trigonal Lu2WO3F6 (space group P3c1) was studied in r²SCAN, of the electrons alone, at long wavelengths, where its refractive index equals 1.572 and its refractive index anisotropy (Δn) equals 0.077. Within r²SCAN, cubic Ba2Pd (space group Pa-3) is found to have a D_calc of 5.11 g/cm3, an energy above the convex hull of competing phases of 38 meV atom⁻¹, a cohesive energy per atom of 3.14 eV atom⁻¹ and a density of states at the Fermi level of 0.33 per eV per atom. Within PBEsol, hexagonal TiWP2 (space group P63/mmc) (wavelength: 633, thickness: 10) is found to have a solar absorptivity of a planar surface of 47 %, a T_vis (10 nm film) of 21 % and a width of the photon-energy interval showing hyperbolic behaviour of 0.00 eV. Within r²SCAN, BaO (space group P4/nmm) is found to have a static relative permittivity of 17.6. In the lab, BaO (Fm-3m) shows a static permittivity of 31.1 (two-terminal capacitance at 1 MHz). RbTa2O2Cl4 (space group Pmm2) was studied in r²SCAN+rVV10, for the best-conducting or the mean polarisation, where its threshold energy for interband transitions to give ε″ = 1 (most conductive or averaged polarisation) equals 4.50 eV and its ħω_p of the lowest plasmon (most conductive polarisation or polarisation average) equals 2.04 eV. TaOBr2 (space group C2/m) was studied in HSE06, where its computed energy gap equals 1.78 eV. Within HSE06, orthorhombic Li3CrO4 (space group Pmn21) is found to have a maximum local magnetic moment of 0.77 μB, a magnetization of 0.14 T and a FM stabilisation energy against the most favourable competing order of 3 meV per magnetic atom. orthorhombic Ag2Bi2SeS3 (space group Imm2) was studied in HSE06, where its net spin moment equals 0.00 μB/atom. Within r²SCAN, orthorhombic PtBr2 (space group Pnnm) is found to have a net spin moment of 0.00 μB/atom. Within r²SCAN+rVV10, cubic LaH (space group Fm-3m) is found to have a D_calc of 6.50 g/cm3, an energy above the convex hull of competing phases of 37 meV atom⁻¹, a cohesive energy per atom of 3.81 eV atom⁻¹ and a density of states at the Fermi level of 0.36 per eV per atom. Within PBEsol, hexagonal YTh3 (space group P-6m2) is found to have a lowest optical phonon frequency ω_opt(Γ) of 37 cm-1, a highest Γ-point phonon frequency without LO–TO splitting of 126 cm-1 and a ν(Y) for oscillation in unison with its own images of 79 cm-1. orthorhombic LaPtCd2 (space group Cmcm) was studied in r²SCAN, where its D_calc equals 9.94 g/cm3, its energy above the convex hull of competing phases equals -27 meV atom⁻¹, its cohesive energy per atom equals 3.70 eV atom⁻¹ and its density of states at the Fermi level equals 0.38 per eV per atom. K3TlF4 (space group Pm-3m) was studied in r²SCAN, where its average volume per atom equals 19.6 Å³/atom. Within HSE06, tetragonal CsCd4P3 (space group P4/mmm) is found to have a computed minimum direct band gap of 1.20 eV. tetragonal PrNi2As2 (space group I4/mmm) was studied in r²SCAN, where its D_calc equals 8.10 g/cm3, its energy above the convex hull of competing phases equals 9 meV atom⁻¹ and its density of states at the Fermi level equals 0.35 per eV per atom. ZrTa2NbB4 (space group Pmm2) was studied in PBEsol with the coupling to phonons, where its Sommerfeld coefficient equals 5.76 mJ/(mol K²). hexagonal RaPdCd (space group P-62m) was studied in anisotropic Eliashberg theory in PBEsol, where its superconducting transition temperature from anisotropic Eliashberg theory equals 0.0 K. orthorhombic LiHg2In2 (space group Immm) was studied in r²SCAN, for the best-conducting or the mean polarisation, where its ħω_p of the lowest plasmon (most conductive polarisation or polarisation average) equals 10.15 eV. Within Boltzmann equation in PET-MAD, on a structure that the potential relaxed and DFT didn't, tetragonal LiCu2TaSe4 (space group P-42m) (temperature: 300) is found to have an average lattice thermal conductivity at 300 K from the Boltzmann transport equation with a machine-learned potential of 4.87 W m-1 K-1, a lattice thermal conductivity along the most conductive direction at 300 K from the Boltzmann transport equation with a machine-learned potential of 6.02 W m-1 K-1, a lattice thermal conductivity along the least conductive direction at 300 K (BTE, machine-learned potential) of 2.57 W m-1 K-1, a κL anisotropy (max/min) at 300 K from the phonon BTE with an ML potential of 2.34, a mean lattice contribution to the thermal conductivity at 300 K with all elements monoisotopic (Boltzmann equation, machine-learnt potential) of 4.93 W m-1 K-1 and a mean relative phonon linewidth at 300 K (BTE, machine-learning potential) of 2.5 %. zhangpeishanite (BaClF) was studied in r²SCAN+rVV10, where its average volume per atom equals 22.9 Å³/atom. In the lab, BaClF (P4/nmm) shows a volume of 23.25 Å³/atom (diffraction). Within r²SCAN+rVV10, hexagonal Mg2ZnBN3 (space group P63/mmc) is found to have a computed Kane energy EP of the lowest direct interband transition of 2.34 eV. Within GW (G0W0 from r²SCAN), defect chalcopyrite CdIn2Te4 (start: r²SCAN) is found to have a computed energy gap of 1.87 eV. As measured, it has a band gap of 1.26 eV. Within r²SCAN, orthorhombic Ca2Pt2Hg (space group Immm) is found to have a net spin moment of 0.00 μB/atom. Within r²SCAN, averaged at 300 K, monoclinic ZnSiSbAs (space group Cc) is found to have a ⟨mh*⟩ of 0.26 mₑ. Within r²SCAN+rVV10, triclinic NbS2ICl (space group P-1) is found to have a mean relative phonon linewidth at 300 K (dispersion-corrected r2SCAN) of 1.1 %, a lattice thermal conductivity anisotropy κ_max/κ_min at 300 K (dispersion-corrected r2SCAN) of 7.6, a thermal-conductivity-weighted median phonon mean free path at 300 K from r2SCAN BTE calculations of 54.4 nm, a Tr(κL)/3 of the isotopically pure material at 300 K (BTE, r2SCAN functional) of 4.65 W m-1 K-1, a r2SCAN BTE 4ph share of heat-carrying phonon scattering at T = 300 K of 6 % and a highest directional κL at 300 K (r2SCAN+vdW) of 7.6 W m-1 K-1. Within r²SCAN, cubic ZrPd3 (space group Pm-3m) is found to have an average volume per atom of 16.0 Å³/atom. In experiments on ZrPd3 (P63/mmc), the volume is 15.74 Å³/atom (diffraction). WIrPt (space group Pnma) was studied in r²SCAN, where its average volume per atom equals 14.9 Å³/atom. SrMg2 (space group Fd-3m) was studied in r²SCAN, where its formation energy equals -0.11 eV atom⁻¹. In experiments on SrMg2 (MgZn2 type (C14), P63/mmc), the formation enthalpy is -21.3 kJ/mol (298 K). tetragonal Cs2Au (space group I4/mmm) was studied in r²SCAN, where its room-temperature resistivity equals 43.7 μΩ-cm. Within DD-RSH-CAM with spin-orbit coupling, LiZnP (space group F-43m) is found to have a computed energy gap of 2.00 eV. Measurements on it find a band gap of 2.04 eV (direct). Within r²SCAN+rVV10, cubic Zn(NO3)2 (space group Pa-3) is found to have a formation energy of -0.63 eV atom⁻¹. As measured, it has a formation enthalpy of -483.7 kJ/mol (298 K). Within HSE06, cubic LiCdSb (space group F-43m) is found to have a computed minimum direct band gap of 1.05 eV and a computed Eg^SOC of 0.82 eV.